DFT results

According to PET-OMat-S (machine-learned potential), Au3 Zn1 [Pm3̄m, no. 221] has a bulk modulus B of 125 GPa.
According to DFT-PBEsol, MgMn6Sn6 [P6/mmm] (+2% biaxial strain in the (0001) plane) has a unit-cell parameter a of 5.470 Å, a unit cell dimension c of 8.707 Å, a theoretical density of 7.848 g cm⁻³, an average nearest-neighbour interatomic distance of 2.716 Å, a shortest Mn nearest-neighbour distance of 2.683 Å and a longest Mn bond length in the first coordination shell of 2.813 Å. Measurements on unstrained MgMn6Sn6 (P6/mmm) find a = 5.517, c = 9.032 Å (powder, X-ray diffraction).
According to DFT-PBEsol, GaAlN2 [P3m1] (+0.5% biaxial strain in the (0001) plane) has a calculated min. direct gap of 2.811 eV.
According to MACE-MPA-0 (machine-learned potential), Ga1 In3 Te4 [I422, no. 97] has a volume per atom of 32.5 Å3/atom.
At the DFT-PBEsol level, O4 Si1 Sn1 [Pmn2₁, no. 31] (biaxial ε∥ = -0.75%, (100) plane) shows a volume per atom of 9.9 Å3/atom.
At the MACE-MPA-0 (machine-learned potential) level, Ag2 Hg1 Ni1 [C2/m, no. 12] (biaxial ε∥ = +1.6%, (100) plane) shows a volume per atom of 17.3 Å3/atom.
According to DFT (r2SCAN), Ba2 O6 Ti1 Zr1 [P4/mmm, no. 123] has a volume per atom of 13.8 Å3/atom.
According to DFT-PBEsol, Al1 In1 N2 [Cm, no. 8] (uniaxial strain ∥ [010]: -1.5%) has a volume per atom of 12.7 Å3/atom.
At the DFT-PBE level, C2 Si1 Ti1 [P6₃mc, no. 186] (uniaxial strain ∥ [0001]: -3%) shows a ⟨ε⊥⟩ of 0.703 %.
At the DFT-PBEsol level, Mo2 N4 Ta1 W1 [P3m1, no. 156] (-1.5% [0001] uniaxial strain, lateral dimensions fixed) shows a calculated electronic band gap of 0.00 eV.
According to DFT-PBEsol, an isolated sheet of indium(II) telluride has an IP of 5.05 eV.
According to GFN1-xTB (tight binding), Al2 As1 In1 P2 [P3m1, no. 156] has a volume per atom of 23.1 Å3/atom.
At the DFT-PBE level, PbFCl-type yttrium oxide chloride shows a calculated electronic band gap of 4.99 eV.
At the DFT-PBEsol level, Re2 Se1 Ta2 Te7 [P3m1, no. 156] (remark: doubtful: it includes the strain energy of another functional's geometry) shows an E_form of -0.01 eV per atom.
At the DFT-PBEsol level, Cd2 H6 Hg1 [Immm, no. 71] shows an E_form of 0.38 eV per atom.
At the DFT-PBEsol level, Be1 S2 Se1 Zn2 [P3m1, no. 156] shows a conduction-band effective mass of 0.18 m_0.